| Crystal | Symmetry | System | Functional | Remark | Result | experiment |
|---|---|---|---|---|---|---|
| marcasite-type RuP2 | Pnnm | - | PBEsol | - | elastic Debye temperature 656.0 K | - |
| GeSiO₄ | Cmmm | under biaxial strain of +2.4% in the (001) plane | vdW-DF2 | - | volume 9.8 Å³/atom | - |
| NiAs-type molybdenum mononitride | P6₃/mmc | - | MS2 | - | density of states within about 0.2 eV of the Fermi level 0.452 states/eV per atom; mean Fermi velocity 7.161 10⁵ m/s | - |
| B2 LuIr | Pm-3m | - | r2SCAN | doubtful | density of states within about 0.2 eV of the Fermi level 0.163 states/eV per atom; mean Fermi velocity 2.290 10⁵ m/s | - |
| NbTaZr₂Si₄ | Pmmm | - | PBEsol | - | energy of formation -0.49 eV/atom | - |
| ferroelectric LiNbO3 | R3c | -0.8% uniaxial strain along [0001] | PBEsol | - | theoretical smallest direct gap 3.511 eV | unstrained LiNbO3 (R3c): smallest direct gap 4.12 eV (optical absorption) |
| RhAl | P3m1 | - | MACE-MPA-0 (machine-learned potential) | - | energy of formation -0.41 eV/atom | RhAl (Pm-3m): formation enthalpy -212.7 kJ/mol (powder, direct synthesis calorimetry) |
| LiAg₃H₄F₈ | R-3m | at 6 GPa | LDA | doubtful | hole mass (harmonic mean over directions) 7.516 m_e | - |
| Ge3Si7 | R3m | - | GFN1-xTB (tight binding) | - | theoretical smallest direct gap 1.022 eV | - |
| CsCl-type RuSi | Pm-3m | -1.5% biaxial strain in the (110) plane | r2SCAN | - | density of states within about 0.2 eV of the Fermi level 0.103 states/eV per atom; energy relative to the unstrained cell 8.057 meV/atom; mean in-plane stress, positive in tension -7.239 GPa | - |
| TiNiTe4 | P2/m | - | MACE-MPA-0 (machine-learned potential) | - | bulk modulus 35 GPa | - |
| 2H-zinc(II) sulfide | - | ε_[11-20] = -1%, uniaxial | Stillinger-Weber (force field) | - | volume 19.7 Å³/atom | unstrained ZnS (P63mc): volume 19.81 Å³/atom (diffraction) |
| MnCoSn2 | Fm-3m | -2.4% biaxial strain in the (111) plane, other dimensions held | WC | not the ground state | density of states within about 0.2 eV of the Fermi level 0.750 states/eV per atom; mean Fermi velocity 2.259 10⁵ m/s; spin polarisation near the Fermi level 51.22 %; largest spin moment on one atom 0.375 μB | - |
| w-BN | P63mc | +3% uniaxial strain along [11-20] | PBE | - | mean electronic relative permittivity 4.624 | unstrained BN (phase not stated): electronic permittivity 4.5 |
| VZrSe₄ | - | 2D form, in-plane ε_xx = ε_yy = +1.2% | PBEsol | - | net moment 0.18 μB/atom | - |
| SrNbO₃ | Imma | - | SevenNet-l3i5 (machine-learned potential) | - | energy of formation -2.76 eV/atom | - |